PBE+D3 gives HgPbSe<sub>2</sub> [R3m] (in the unit cell of PbHgTe<sub>2</sub>) a theoretical VBM–CBM gap of 0.16 eV.
When SnS2 (P-3m1) is measured, the band gap is 2.1 eV (n-type). GW (G0W0@PBE) predicts that SnS2 [I-42d] has a theoretical VBM–CBM gap of 2.95 eV.
LAK gives GeSc<sub>2</sub>Se<sub>2</sub>Te<sub>2</sub> [Imm2] (uniaxially strained by -3% along [001]) a theoretical VBM–CBM gap of 0.36 eV.
When unstrained AlSb (F-43m) is measured, the band gap is 1.65 eV (indirect). HSE06@PBE gives zincblende aluminum antimonide (uniaxially strained by -2% along [111]) a theoretical VBM–CBM gap of 1.50 eV.
LDA gives Ca<sub>2</sub>Si<sub>2</sub>S<sub>3</sub>Te<sub>3</sub> [C2/m] a theoretical VBM–CBM gap of 0.00 eV.
As measured, unstrained ZrO2 (phase not stated) has a band gap of 5.68 eV. optB88-vdW predicts that zirconia [C2/m] (in the unit cell of TiO<sub>2</sub>) (remark: doubtful: a control may not isolate what it is meant to, or may not be quite as described) has a theoretical VBM–CBM gap of 3.76 eV.
HSE06@PBE predicts that Rb<sub>2</sub>Ge<sub>2</sub>Cl<sub>3</sub>Br<sub>3</sub> [P-4m2] has a theoretical VBM–CBM gap of 0.86 eV.
SCAN gives Ru<sub>4</sub>KO<sub>8</sub> [I4/m] a theoretical VBM–CBM gap of 0.00 eV.
WC gives Co<sub>4</sub>HfSc [F-43m] a theoretical VBM–CBM gap of 0.00 eV.
r2SCAN predicts that NbCrN<sub>2</sub> [R-3m] has a theoretical VBM–CBM gap of 0.00 eV.
HSE06 gives MgPbSSe [P-6m2] a theoretical VBM–CBM gap of 1.70 eV.
HSE06 predicts that layered lithium cobalt oxide [R-3m] has a theoretical VBM–CBM gap of 4.19 eV.
PBE0 gives ZnHgTe<sub>2</sub> [R3m] (in the unit cell of CdZnTe<sub>2</sub>) a theoretical VBM–CBM gap of 1.56 eV.
r2SCAN predicts that PtNa<sub>2</sub>Si<sub>2</sub> [P-3m1] has a theoretical VBM–CBM gap of 0.00 eV.
TPSS predicts that Ti<sub>2</sub>LaKO<sub>6</sub> [P4/mmm] (sheared by +2.4% between the [100] and [001] axes) has a theoretical VBM–CBM gap of 1.94 eV.
r2SCAN predicts that Co<sub>6</sub>HfGe<sub>6</sub> [P6/mmm] has a theoretical VBM–CBM gap of 0.00 eV.
Measurements on unstrained SrTiO3 (Pm-3m) find a band gap of 3.2 eV (298 K). HSE06 gives cubic strontium titanate (biaxial ε<sub>∥</sub> = -1%, (001) plane) a theoretical VBM–CBM gap of 3.34 eV.
LDA+U gives VScPb<sub>2</sub>O<sub>6</sub> [Amm2] (in the unit cell of Pb<sub>2</sub>ScNbO<sub>6</sub>) a theoretical VBM–CBM gap of 1.89 eV.
PBEsol predicts that SnSi4C5 [Imm2] has a theoretical VBM–CBM gap of 0.80 eV.
PBEsol gives Ni4CdGe [P-6m2] a theoretical VBM–CBM gap of 0.00 eV.
GW (G0W0@PBE) gives MgCaAsI [Pmm2] a theoretical VBM–CBM gap of 1.96 eV.
PBE+D3(BJ) predicts that ZnPbO<sub>2</sub> [P4/nmm] (biaxial ε<sub>∥</sub> = +1%, (001) plane) has a theoretical VBM–CBM gap of 0.39 eV.
LDA predicts that YSiGeNbS<sub>8</sub> [I-4m2] (biaxial ε<sub>∥</sub> = -1%, (001) plane) has a theoretical VBM–CBM gap of 0.63 eV.
AM05 gives Ru<sub>2</sub>CaSrO<sub>6</sub> [Amm2] (uniaxially strained by +0.8% along [001]) a theoretical VBM–CBM gap of 0.00 eV.
PBE0 gives BiScPb<sub>2</sub>O<sub>6</sub> [P4/mmm] a theoretical VBM–CBM gap of 1.52 eV.
In experiments on Ga0.75Al0.25As (alloy, F-43m), the band gap is 1.81 eV (film, 300 K, direct, reflectivity). HSEsol predicts that AlGa<sub>3</sub>As<sub>4</sub> [P3m1] (uniaxially strained by +0.75% along [0001]) has a theoretical VBM–CBM gap of 1.34 eV.
HSEsol gives tungsten triselenide [P6/mmm] a theoretical VBM–CBM gap of 0.00 eV.
PBE0@PBE gives MgZnGaAl3O8 [R3m] a theoretical VBM–CBM gap of 6.55 eV.
PBEsol gives Ta2NbN3 [P-6] (+2% biaxial strain in the (10-10) plane) a theoretical VBM–CBM gap of 0.00 eV.
As measured, InAs (wurtzite, P63mc) has a band gap of 0.48 eV (nanostructure, 10 K, polarized photocurrent spectroscopy). MS2 predicts that wurtzite indium arsenide [P6<sub>3</sub>mc] (remark: doubtful: so small a gap may close between the k-points) has a theoretical VBM–CBM gap of 0.03 eV.
PBEsol predicts that NiCo<sub>5</sub>Ta<sub>2</sub>Ti<sub>2</sub> [P4mm] (uniaxially strained by -1% along [001]) has a theoretical VBM–CBM gap of 0.00 eV.
PBE0+D3(BJ) gives Ga<sub>6</sub>AlYN<sub>8</sub> [C2/m] a theoretical VBM–CBM gap of 2.07 eV.